According to HSE06@PBE, barium aluminum hafnium oxide (BaAl2HfO6) in R32, rhombohedral (at 3 GPa) has a calculated lowest direct band-gap energy E_dir of 5.032 eV.

According to GGA-PBE, lead silicide (PbSi2) in Cm, monoclinic has a density of 5.507 g/cm3, a mean NN distance of 2.475 Å, a cell parameter a of 14.20 Å, a lattice parameter b of 4.083 Å, a c lattice constant of 12.22 Å and a conventional-cell β of 116.3 °.

According to WC, lanthanum palladium phosphide (LaPd2P2) in I4/mmm, tetragonal has a near-Fermi-level density of states (DOS, window half-width ≈ 0.2 eV) of 0.313 states/eV per atom.

At the MS2 level, MgYAuPb in F-43m (+2% biaxial strain in the (001) plane) shows a calculated band gap of 0.00 eV.

At the r2SCAN meta-GGA level, ClMgMnP in R3m, rhombohedral (remark: not the ground state) shows a near-Fermi-level density of states (DOS, window half-width ≈ 0.2 eV) of 0.293 states/eV per atom, a Fermi velocity averaged over the Fermi surface of 1.979 10⁵ m/s, a spin polarisation in the vicinity of the Fermi level of -58.93 % and a maximum local spin moment of 4.270 μ_B.

According to PET-OMat-S (machine-learned potential), Co4Pd3Ni in Amm2 (remark: without LO-TO splitting) has a highest-frequency Γ mode without LO–TO splitting of 252 1/cm.

According to PBE+U, potassium chromium vanadium fluoride (K2CrVF10) in Pmc21, orthorhombic has a maximum local spin moment of 2.020 μ_B.

According to GGA-PBE, C2CdMgS6 in R-3, rhombohedral (+0.5% biaxial strain in the (0001) plane) has a hole effective mass (harmonic mean over directions) of 1.095 m_0, a strain energy per atom of 0.272 meV per atom and an avg. in-plane stress (+ = tension) of 0.493 GPa.

According to r2SCAN+D3(BJ), W2Sn2S5Te3 in P3m1 (+1% biaxial strain in the (0001) plane) has a cell parameter a of 3.406 Å, a c lattice constant of 27.59 Å, a density of 6.877 g/cm3, a mean NN distance of 2.695 Å, a shortest Te–X distance (X in the first shell) of 2.717 Å and a longest Te–neighbour distance in the first coordination sphere of 3.850 Å.

At the SevenNet-l3i5 (machine-learned potential) level, Mg3ZnO4 in Imma shows a heat of formation of -2.35 eV per atom.

At the revPBE+D3 level, RbKBrI in P4/mmm (+3.6% biaxial strain in the (001) plane) shows an atomic volume of 50.7 Å³ per atom.

At the RPBE level, GeSe3Sn2 in P-3m1, trigonal (+1.5% shear strain between [11-20] and [0001]) shows a strain energy per atom of 0.823 meV per atom and a stress in shear of 0.635 GPa.

At the HSE06 hybrid DFT level, an atomically thin sheet of GeInSbTe4 shows a calculated band gap of 0.76 eV.

At the PBE+D3(BJ) level, calcium cadmium bromide (CaCdBr4) in C2/m, monoclinic shows a bulk modulus K of 17 GPa.

At the MACE-MPA-0 (machine-learned potential) level, LaH3 in Fm-3m (+1% uniaxial strain along [110]) shows a lowest optical phonon frequency at Γ (imaginary shown as negative) of 359.1 1/cm.

At the GGA-PBEsol level, In2TlAlSbAs3 in Cm shows a heat of formation of -0.11 eV per atom.

According to PBE+D3(BJ), kesterite-type Cu2S4SnZn (+2% biaxial strain in the (001) plane) has an atomic volume of 20.1 Å³ per atom. When unstrained Cu2S4SnZn (I-4) is measured, the volume is 20.02 Å³/atom (293 K, diffraction).

At the GGA-PBEsol level, manganese boride (MnB4) in Immm, orthorhombic (spins ferromagnetic) shows a calculated band gap of 0.00 eV.

According to revTPSS, magnesium aluminum nitride (Mg3Al2N4) in C2/c, monoclinic (+2.4% uniaxial strain along [100], other dimensions held) has a hole effective mass (harmonic mean over directions) of 1.647 m_0.

According to GFN1-xTB (tight binding), Pb5STe4 in I4/mmm, tetragonal (+2% biaxial strain in the (001) plane) has an atomic volume of 29.9 Å³ per atom.

At the GGA-PBEsol level, Ge2Se2SnTe in P3m1, trigonal shows a calculated lowest direct band-gap energy E_dir of 0.410 eV.

At the PBEsol+U level, Mn2BiCl in P3m1 (at 3 GPa) shows a maximum local spin moment of 4.314 μ_B.

According to MACE-MPA-0+D3(BJ) (machine-learned potential), zinc lead oxide (ZnPb3O4) in P4mm, tetragonal has a lowest optical phonon frequency at Γ (imaginary shown as negative) of 24.07 1/cm.

According to GGA-PBE, BaCeCl3N in Ima2, orthorhombic (+2.4% biaxial strain in the (001) plane) has a strain energy per atom of 3.129 meV per atom and an avg. in-plane stress (+ = tension) of 0.717 GPa.